Simulation summary

With HSE06 hybrid DFT, we obtain for a neutral missing fluorine atom (V_{F}) (site 3 of 3) in orthorhombic Y2CsF7 [Cmmm] (40-atom cell) a theoretical maximum gap around the Fermi energy of 6.644 eV, a theoretical gap between the highest occupied and lowest unoccupied levels of 1.615 eV, a net spin magnetic moment per cell of 1 μB and a max. atomic spin moment m_s of 0.062 μB. Calculations on Hf4TiS4Se6 [P3m1] with HSE12 yield a theoretical maximum gap around the Fermi energy of 0.866 eV and a theoretical gap between the highest occupied and lowest unoccupied levels of 0.866 eV. Calculations on substitutional tantalum on the molybdenum site (Ta_{Mo}) in triclinic MoWS3Se [P-1] (1 in 4) with r²SCAN+D3(BJ) yield a theoretical maximum gap around the Fermi energy of 0.500 eV and a theoretical gap between the highest occupied and lowest unoccupied levels of 0.000 eV. With RS-DDH, we obtain for As substituting for N in CdCN2 [R-3m] (1 in 16) a theoretical maximum gap around the Fermi energy of 3.187 eV and a theoretical gap between the highest occupied and lowest unoccupied levels of 3.187 eV. Calculations on In2Al2PSb3 [P-4m2] with HSE06 hybrid DFT yield a theoretical maximum gap around the Fermi energy of 1.063 eV and a theoretical gap between the highest occupied and lowest unoccupied levels of 1.063 eV. With HSE06+SOC, we obtain for an atomically thin sheet of W2S3Te a theoretical maximum gap around the Fermi energy of 1.850 eV and a theoretical gap between the highest occupied and lowest unoccupied levels of 1.850 eV. Calculations on substitutional selenium on the tellurium site (Se_{Te}) (site 1 of 2) in monoclinic W3S4Te2 [Cm] (1 in 6) with vdW-DF yield a theoretical maximum gap around the Fermi energy of 0.892 eV and a theoretical gap between the highest occupied and lowest unoccupied levels of 0.892 eV. Calculations on zinc blende indium phosphide with HSE06 hybrid DFT yield a theoretical maximum gap around the Fermi energy of 1.379 eV and a theoretical gap between the highest occupied and lowest unoccupied levels of 1.379 eV. As measured, it has a band gap of 1.42 eV (zincblende, direct). Calculations on Au substituting for Ga (site 1 of 3) in Ga7Te10 [R32] (1 in 14) with HSE06 hybrid DFT yield a theoretical maximum gap around the Fermi energy of 0.872 eV and a max. atomic spin moment m_s of 0.157 μB. With B3PW91, we obtain for a neutral indium antisite on the sodium site (In_{Na}) in monoclinic In2NaKI4 [P2/m] (32-atom cell) a theoretical maximum gap around the Fermi energy of 3.265 eV and a theoretical gap between the highest occupied and lowest unoccupied levels of 3.265 eV. Calculations on MgCd2Zn2O5 [Cm] with r²SCAN+SOC yield a theoretical maximum gap around the Fermi energy of 0.850 eV and a theoretical gap between the highest occupied and lowest unoccupied levels of 0.850 eV. Calculations on substitutional phosphorus on the zinc site (P_{Zn}) in ilmenite zinc metastannate (25% P) with r²SCAN+D3(BJ)-ATM yield a theoretical maximum gap around the Fermi energy of 0.374 eV and a theoretical gap between the highest occupied and lowest unoccupied levels of 0.111 eV. In the lab, undoped ZnSnO3 (R-3) shows an optical gap of 3.7 eV (at an unstated temperature, by optical absorption). Calculations on Sr3CaIrO6 [R-3c] with HSE06 hybrid DFT yield a theoretical maximum gap around the Fermi energy of 2.591 eV, a theoretical gap between the highest occupied and lowest unoccupied levels of 0.998 eV and a max. atomic spin moment m_s of 0.698 μB. Calculations on a neutral Al vacancy (next to 2 As and 2 Sb) in In2Al2AsSb3 [P1] (32-atom cell) with HSE06 hybrid DFT yield a theoretical maximum gap around the Fermi energy of 1.052 eV and a theoretical gap between the highest occupied and lowest unoccupied levels of 0.000 eV. Calculations on substitutional bromine on the selenium site (Br_{Se}) (next to 1 La, 3 Na and 2 Y) in monoclinic YLaNa2Se4 [P2/m] (1 in 16) with HSE06 hybrid DFT yield a theoretical maximum gap around the Fermi energy of 2.725 eV and a theoretical gap between the highest occupied and lowest unoccupied levels of 0.000 eV. With HSE06 hybrid DFT, we obtain for orthorhombic Ga4InTe7 [Pmn21] a theoretical maximum gap around the Fermi energy of 1.361 eV.